Computed values

HSE06 hybrid DFT predicts that orthorhombic Ba2SiSe4 (Pnma) has a theoretical energy gap of 3.09 eV.
HSE06 hybrid DFT gives Mg3PoO6 (R-3) a theoretical energy gap of 3.17 eV.
HSE06 hybrid DFT predicts that C12H8ClFN4O7 (P-1) has a theoretical energy gap of 2.85 eV.
r2SCAN+rVV10 predicts that La5PdSe4 (I4/mmm) has a theoretical energy gap of 0.00 eV.
r2SCAN+rVV10 gives RbPu2Cl5 (I4/mcm) a theoretical energy gap of 0.00 eV.
HSE06 hybrid DFT predicts that triclinic C6H9Br2IN2 (P-1) has a theoretical energy gap of 3.00 eV.
HSE06 hybrid DFT gives orthorhombic copper gold germanide Cu3AuGe (Cmcm) a theoretical energy gap of 0.00 eV.
HSE06 hybrid DFT predicts that RbRuF5 (C2/c) has a theoretical energy gap of 2.52 eV.
HSE06 hybrid DFT gives triclinic C19H16N2 (P-1) a theoretical energy gap of 3.08 eV.
HSE06 hybrid DFT predicts that tetragonal calcium tin sulfide Ca4SnS5 (I4) has a theoretical energy gap of 2.12 eV.
HSE06 hybrid DFT gives cubic TiMnFeAl intermetallic (F-43m) a theoretical energy gap of 0.00 eV.
HSE06 hybrid DFT predicts that monoclinic thallium cobalt fluoride TlCoF4 (C2/c) has a theoretical energy gap of 2.75 eV.
HSE06 hybrid DFT predicts that orthorhombic Ba2MgAsP (Cmc2_1) has a theoretical energy gap of 1.41 eV.
r2SCAN meta-GGA gives rhombohedral Tb4ZrAl15 intermetallic (R-3m) (remark: 4f levels left out) a theoretical energy gap of 0.00 eV.
HSE06 hybrid DFT gives triclinic iron aluminum silicide Fe3Al2Si3 (P-1) a theoretical energy gap of 1.00 eV. In experiments on it, the band gap is 0.18 eV (polycrystal, Arrhenius plot of resistivity).
r2SCAN+rVV10 predicts that monoclinic manganese palladium telluride Mn3Pd2Te8 (C2/m) has a theoretical energy gap of 0.00 eV.
HSE06 hybrid DFT gives orthorhombic tantalum iron phosphide TaFeP (Pnma) a theoretical energy gap of 0.00 eV.
HSE06 hybrid DFT predicts that monoclinic RbPH2 (C2/c) has a theoretical energy gap of 2.96 eV.
r2SCAN+rVV10 gives La2PtTe (R3m) a theoretical energy gap of 0.00 eV.
HSE06 hybrid DFT predicts that tetragonal C9H8N4 (P4_2/n) has a theoretical energy gap of 7.37 eV.
HSE06 hybrid DFT gives C6H7Br2NO (P21/c) a theoretical energy gap of 5.13 eV.
HSE06 hybrid DFT predicts that Zn2Br3Cl (Pmm2) has a theoretical energy gap of 4.32 eV.
r2SCAN meta-GGA predicts that CaYIn4 (Pmmm) has a theoretical energy gap of 0.00 eV.
r2SCAN meta-GGA gives rhombohedral MgCu3Ga3 intermetallic (R-3) a theoretical energy gap of 0.00 eV.
HSE06 hybrid DFT gives monoclinic C5H8N10 (P2_1) a theoretical energy gap of 4.63 eV.
HSE06 hybrid DFT gives orthorhombic GeS (germanium monosulfide) (Pmma) a theoretical energy gap of 0.63 eV. Measurements on GeS (orthorhombic, Pnma) find a band gap of 1.74 eV (4.2 K).
HSE06 hybrid DFT gives rhombohedral LuCo(CO3)2 (R-3) a theoretical energy gap of 2.15 eV.
HSE06 hybrid DFT predicts that HgVS2 (Pmc21) has a theoretical energy gap of 0.00 eV.
r2SCAN meta-GGA predicts that cubic Y2RuZn intermetallic (Fm-3m) has a theoretical energy gap of 0.00 eV.
HSE06 hybrid DFT predicts that rhombohedral francium actinium sulfide FrAcS2 (R-3m) has a theoretical energy gap of 3.51 eV.
HSE06 hybrid DFT gives TlHoGeCl6 (P312) (remark: 4f levels left out) a theoretical energy gap of 4.57 eV.
r2SCAN meta-GGA gives CuZnGe2O6 (C2/c) a theoretical energy gap of 1.02 eV.